Al₅RhLa (P4/mmm)
functional: N12-SX
theoretical band gap Eg: 0.0 eV

body-centered cubic Nb, +1.5% axial strain in the [001] direction
functional: HSE06
theoretical band gap Eg: 0.0 eV
lab value: unstrained Nb (Im-3m): band gap = 0 eV (a metal, no gap)

Zn₆SeTe₅ (P4̄m2)
functional: B3PW91
theoretical band gap Eg: 2.5 eV

InZn₂SrSi (C2)
functional: HSE06
theoretical band gap Eg: 0.0 eV

Al3N2Sb (P3m1), on the lattice of Al3N2As
functional: TPSS
theoretical band gap Eg: 0.0 eV

ZnIrHfY (F4̄3m)
functional: HSE06
theoretical band gap Eg: 0.0 eV

HgBa₂P₂ (I4/mmm)
functional: r2SCAN0
theoretical band gap Eg: 1.6 eV

TaTi₂Si₃ (P2/m)
functional: HSE12+SOC
theoretical band gap Eg: 0.0 eV

PbS (P2₁/m)
functional: HLE16
theoretical band gap Eg: 1.9 eV
lab value: PbS (phase not stated): band gap = 0.4 eV (195 K)

Cu₂AuMg₃ (P3̄m1)
functional: HSE06
theoretical band gap Eg: 0.0 eV

GaY₃O₆ (Cmc2₁), at a pressure of 12 GPa
functional: HSE06
theoretical band gap Eg: 5.7 eV
lab value: GaY3O6 (Cmc21) at ambient pressure: band gap = 5.49 eV (powder, UV-visible absorption)

Ga₂CoSe₄ (I4̄2m), biaxial ε∥ = +0.75%, (001) plane
functional: HISS
theoretical band gap Eg: 2.8 eV

In₄NAs₃ (P3m1), at a pressure of 1.5 GPa
functional: HISS
theoretical band gap Eg: 0.0 eV

ordered InAs₀.₄Sb₀.₆ (Imm2)
functional: B3PW91
theoretical band gap Eg: 0.2 eV
lab value: InAs0.4Sb0.6 (alloy, F-43m): optical gap = 0.1 eV (298 K, approximate composition of gap minimum; may be raised by Moss-Burstein shift, optical absorption)

VMoS₃Se (P3m1)
functional: SCAN+rVV10
theoretical band gap Eg: 0.0 eV

Zn₅MgS₂Te₄ (Cm)
functional: GW (G0W0@r2SCAN)
theoretical band gap Eg: 2.5 eV